DFT results

When NaLaZr2O6 in P4/mmm, tetragonal is calculated with LAK (remark: doubtful), the directionally averaged hole effective mass (harmonic mean) is 1.488 m_e.

When Y6ScGaN8 in R-3m, rhombohedral is calculated with r2SCAN, the cell volume per atom is 13.6 Å³ per atom.

We ran GW (G0W0@PBE) on cubic SrF2 in Fm-3m, cubic and found that its calculated bandgap energy is 9.99 eV.

When SiS2 in P2_1/c, monoclinic is calculated with HSE06@PBE, the calculated bandgap energy is 3.94 eV.

We ran r2SCAN+D3(BJ) on SnMgO2 in P4mm, tetragonal (at a pressure of 2 GPa) and found that its cell volume per atom is 16.0 Å³ per atom.

We ran MACE-MPA-0 (machine-learned potential) on Nb2AsP in P-6m2, hexagonal and found that its cell volume per atom is 16.4 Å³ per atom.

We ran PBEsol on AlSbP2Cl2 in P2/m, monoclinic and found that its cell volume per atom is 22.0 Å³ per atom.

When InBPAs in R3m, rhombohedral (using the GaBPAs cell parameters) is calculated with LDA, the calculated bandgap energy is 0.00 eV.

When AgAlTe2 in Amm2, orthorhombic (at a pressure of 2 GPa) is calculated with r2SCAN+D3(BJ)-ATM, the cell volume per atom is 25.8 Å³ per atom. Experimentally, AgAlTe2 (I-42d) at ambient pressure has a volume of 29.31 Å³/atom (diffraction).

When cubic V3Si is calculated with PBE, the ΔEf is -0.47 eV/atom. As measured, V3Si (Pm-3n) has a formation enthalpy of -150.62 kJ/mol (298 K).

We ran RPBE+U on gamma-CuI in F-43m, cubic and found that its cell volume per atom is 30.4 Å³ per atom. In experiments on CuI (F-43m), the volume is 29.08 Å³/atom (diffraction).

We ran PBEsol on TaIrCo2 in P4/mmm and found that its softest optical mode frequency at q = 0 (negative if unstable) is 127.5 1/cm.

When ScSiGeNbO8 in I-4m2 is calculated with r2SCAN, the ΔEf is -2.83 eV/atom.

We ran PET-MAD-S 1.6 (machine-learned potential) on Sc2CS in R3m, rhombohedral and found that its ΔEf is -1.07 eV/atom.

We ran rVV10 on GaB2N2Sb in Cm (at 4 GPa) and found that its maximum first-shell Ga–neighbour separation r_max is 1.994 Å and its ΔV/V is -14.85 %.

We ran PBEsol on LaPdFeGe2 in F222, orthorhombic ((001) biaxial strain, ε = -0.8%) and found that its maximum first-shell Ge–neighbour separation r_max is 2.606 Å and its out-of-plane strain normal to (001) is 0.873 %.

When Al2PAs in R3m, rhombohedral is calculated with LDA, the ΔEf is -0.53 eV/atom.

When Mg2CdZn2O5 in R3m, rhombohedral is calculated with r2SCAN, the calculated minimum direct energy gap is 1.267 eV.

We ran SevenNet-0 (machine-learned potential) on Fe3Pt6Ni2Ag in C2/m, monoclinic ((010) plane strained biaxially by +2.4%, remaining dimensions unchanged) and found that its E_strained − E_unstrained is 21.18 meV/atom and its mean in-plane normal stress in the tension-positive convention is 9.493 GPa.

We ran GFN1-xTB (tight binding) on Ga2AlAs3 in Imm2, orthorhombic (remark: without LO-TO splitting) and found that its highest optical phonon frequency at Γ is 325 1/cm.

When Ta3NbTi2C6 in Pm, monoclinic is calculated with PBE, the d_min(Nb–first shell) is 2.197 Å and the maximum first-shell Nb–neighbour separation r_max is 2.272 Å.

We ran MS2 on MgGeO3 in I4/mcm, tetragonal (at a pressure of 10 GPa) and found that its calculated bandgap energy is 3.12 eV. Experimentally, MgGeO3 (Pbca) at ambient pressure has an optical gap of 5.68 eV (polycrystal, 295 K, diffuse reflectance).

We ran PBE on Ta2CoCuSn2 in P3m1 (remark: doubtful: it includes the strain energy of another functional's geometry) and found that its ΔEf is 0.06 eV/atom.

When Ga5AlN5P in P3m1 is calculated with LDA (remark: doubtful: it includes the strain energy of another functional's geometry), the ΔEf is -0.75 eV/atom.

When Zn2SeTe in R-3m, rhombohedral is calculated with MACE-MPA-0 (machine-learned potential), the elastic stiffness coefficient c44 is 29.09 GPa, the VRH Poisson's ratio is 0.294, the longitudinal sound speed in the polycrystalline material is 3.833 km s⁻¹, the polycrystalline shear wave velocity is 2.069 km s⁻¹ and the Debye temperature from elastic constants is 247.3 K.

When AuMnSb in I-4m2, tetragonal is calculated with PET-OMat-S (machine-learned potential), the compression modulus is 76 GPa.

We ran PBEsol on rutile HfO2 and found that its cell volume per atom is 12.5 Å³ per atom. Measurements on HfO2 (P21/c) find a volume of 11.53 Å³/atom (diffraction).

We ran WC on ZnMnTe2 in Cm, monoclinic and found that its magnetic moment is 0.00 μB per atom.

When TlLi2CuO2 in I4mm, tetragonal is calculated with MACE-MPA-0 (machine-learned potential), the compression modulus is 54 GPa.

We ran PET-OMat-S (machine-learned potential) on Pt2Ni2GeSi3 in Pm and found that its compression modulus is 157 GPa.

When Al4Sb3P in P-43m, cubic ((001) biaxial strain, ε = -2%) is calculated with HSE06@PBE, the calculated minimum direct energy gap is 1.357 eV.

We ran PET-MAD-S 1.6 (machine-learned potential) on AlN in F-43m (remark: doubtful: it includes the strain energy of another functional's geometry) and found that its energy relative to the P-6m2 phase is -488.6 meV/atom.